Calculated properties

When Ga4AlAs5 (space group I-4) is calculated with PBE+D3, the directionally averaged hole effective mass (harmonic mean) is 0.100 m_e. When a sheet of WMoTe4 (+2% biaxial strain in its plane) is calculated with optB86b-vdW, the E_strain is 9.271 meV/atom and the mean in-plane 2D stress (positive = tensile) is 2.015 N/m. We ran PBEsol on ZnSiN2 (space group R3m) (remark: without LO-TO splitting) and found that its highest optical phonon frequency at Γ is 1000 1/cm. We ran PBEsol on intermetallic Sr4Bi3 (space group I-43d) (uniaxial [111] strain of +2.4%) and found that its unit-cell edge length a is 10.07 Å, its calculated density is 6.364 g/cc, its average nearest-neighbor distance ⟨dNN⟩ is 3.365 Å, its shortest Sr–neighbor distance in the first coordination shell is 3.363 Å, its longest Sr–neighbour distance in the first coordination sphere is 3.862 Å and its average transverse strain is -0.789 %. In experiments on unstrained Sr4Bi3 (I-43d), a = 10.101 Å (single crystal, single-crystal X-ray diffraction). We ran PBEsol on Mg3CdZn2O6 (magnesium cadmium zinc oxide) (space group P3m1) (pressurized to 7.5 GPa) and found that its directionally averaged hole effective mass (harmonic mean) is 1.129 m_e. We ran HSE06@PBE on ideal β-cristobalite GeO2 (space group Fd-3m) (+2% biaxial strain in the (110) plane, other dimensions held) and found that its calculated smallest valence-to-conduction band gap at the same k-point is 3.736 eV. Experimentally, unstrained GeO2 (rutile, P42/mnm) has a band gap of 4.68 eV (10 K, optical absorption). When antifluorite Na2S ((001) biaxial strain, ε = -0.8%) is calculated with LDA, the min. optical phonon freq. at Γ (imag. as negative) is 197.2 1/cm. We ran PBE+D3(BJ) on SnPt2S6 (tin platinum sulfide) (space group P-31m) and found that its unit-cell edge length a is 6.205 Å, its cell parameter along the c axis is 5.448 Å, its calculated density is 6.410 g/cc, its average nearest-neighbor distance ⟨dNN⟩ is 2.415 Å, its shortest Sn–neighbor distance in the first coordination shell is 2.558 Å and its longest Sn–neighbour distance in the first coordination sphere is 2.558 Å. We ran PET-OMAD-S (machine-learned potential) on TiTaSiGe (space group Cm) (+5.4% [001]/[010] shear strain) and found that its E_strain is 7.422 meV/atom and its τ_shear is 2.853 GPa. When CuGaCr2Se6 (copper gallium chromium selenide) (space group R3) (uniaxial [0001] strain of -0.5%) is calculated with MACE-MPA-0 (machine-learned potential), the V/N is 20.5 Å3/atom. We ran PBEsol on CsRbSCl6 (space group P42/mmc) and found that its calculated density is 3.074 g/cc, its average nearest-neighbor distance ⟨dNN⟩ is 2.587 Å, its unit-cell edge length a is 7.079 Å and its cell parameter along the c axis is 9.985 Å. When Cd5S2SeTe2 (space group R3m) ((0001) biaxial strain, ε = -1%) is calculated with Stillinger-Weber (force field), the E_strain is 1.641 meV/atom and the half-trace of the in-plane stress tensor (compression negative) is -0.941 GPa. We ran PBEsol on rock-salt YS (space group Fm-3m) (at 1.5 GPa) and found that its unit-cell edge length a is 5.432 Å, its calculated density is 5.012 g/cc, its average nearest-neighbor distance ⟨dNN⟩ is 2.716 Å, its shortest S–neighbor distance in the first coordination shell is 2.716 Å, its longest S–neighbour distance in the first coordination sphere is 2.716 Å and its ΔV/V is -1.395 %. In experiments on YS (Fm-3m) at ambient pressure, a = 5.487 Å (diffraction) and the density is 4.95 g/cm³. When SnGeSi4N8 (space group Pm) (-2% biaxial strain in the (001) plane) is calculated with PBE, the electron effective mass is 0.46 m_e. We ran PBEsol on Mg2H2GeO5 (space group Imm2) (+1.5% [010]/[001] shear strain) and found that its electron effective mass is 0.44 m_e. When YAgO2 (space group P63/mmc) is calculated with WC, the V/N is 16.2 Å3/atom. We ran PBEsol on intermetallic HfNi2 (space group Fd-3m) (same cell size and shape as HfW2) and found that its maximum local spin moment is 0.000 Bohr magnetons. We ran PBE on TaNb3C2N2 (space group C2/m) ((100) biaxial strain, ε = +3%) and found that its unit-cell edge length a is 10.22 Å, its lattice parameter b is 3.235 Å, its cell parameter along the c axis is 5.627 Å, its calculated density is 9.313 g/cc, its average nearest-neighbor distance ⟨dNN⟩ is 2.222 Å and its shortest Nb–neighbor distance in the first coordination shell is 2.207 Å. When SrCaRu2O6 (strontium calcium ruthenium oxide) (space group I-42m) is calculated with PBEsol, the V/N is 11.6 Å3/atom. We ran LAK on BeGeF4 (space group Pnma) (remark: doubtful: it includes the strain energy of another functional's geometry) and found that its ΔEf is -2.88 eV/atom. When PtNi3Ge2Si2 (space group P4mm) (-1% biaxial strain in the (001) plane) is calculated with PBE, the V/N is 13.2 Å3/atom. When CaCdO2 (space group P4/mmm) is calculated with PET-OMAD-S (machine-learned potential), the V/N is 13.2 Å3/atom. When CdZnGe2O6 (space group R3) is calculated with GW (G0W0 from PBE), the calculated smallest valence-to-conduction band gap at the same k-point is 3.683 eV. When Cd2MnSeTe2 (space group Imm2) (-3% biaxial strain in the (001) plane) is calculated with r²SCAN, the magnetic moment is 0.83 μB per atom. When W4S3Se5 (space group P3m1) (uniaxial [0001] strain of +0.75%) is calculated with MACE-MPA-0+D3(BJ) (machine-learned potential), the E_strain is 0.264 meV/atom and the uniaxial tensile stress (negative in compression) is 0.564 GPa. When ZnGeN2 (space group P3m1) (uniaxial [11-20] strain of +1.6%) is calculated with PET-OMAD-S (machine-learned potential), the V/N is 11.6 Å3/atom. In the lab, unstrained ZnGeN2 (Pna21) shows a volume of 11.40 Å³/atom (diffraction). When a sheet of WMo3S8 (tungsten molybdenum sulfide) (uniaxial strain εxx = +4.5%, x ∥ shortest lattice vector) is calculated with PBE, the electron effective mass is 0.38 m_e. We ran PET-OMat-S (machine-learned potential) on Ta2Nb3TiC6 (space group Pm) (-3.6% uniaxial strain along [010]) and found that its E_strain is 18.82 meV/atom and its uniaxial tensile stress (negative in compression) is -15.55 GPa. We ran PBE on GdHf2Ge2 (gadolinium hafnium germanide) (space group I4/mmm) and found that its calculated density is 10.00 g/cc, its average nearest-neighbor distance ⟨dNN⟩ is 2.770 Å, its unit-cell edge length a is 4.232 Å, its cell parameter along the c axis is 12.22 Å and its mean distance d_avg of the 4 nearest atoms from the Hf site is 2.773 Å. We ran r²SCAN on rutile NbO2 (space group P42/mnm) and found that its calculated density is 5.874 g/cc, its average nearest-neighbor distance ⟨dNN⟩ is 2.005 Å, its unit-cell edge length a is 4.942 Å, its cell parameter along the c axis is 2.891 Å and its smallest separation between any niobium atom and another atom is 2.005 Å. In experiments on NbO2 (P42/mnm), the density is 5.9 g/cm³ (rutile type) and a = 4.82, c = 2.98 Å (C4 (rutile type)). We ran LDA on Zn5S3Se2 (space group R3m) ((10-10) biaxial strain, ε = -1.5%) and found that its calculated smallest valence-to-conduction band gap at the same k-point is 1.474 eV. We ran PBEsol on Ga4Al4P7As (space group P3m1) (uniaxial [0001] strain of +1%) and found that its directionally averaged hole effective mass (harmonic mean) is 0.273 m_e, its E_strain is 0.975 meV/atom and its uniaxial tensile stress (negative in compression) is 1.597 GPa.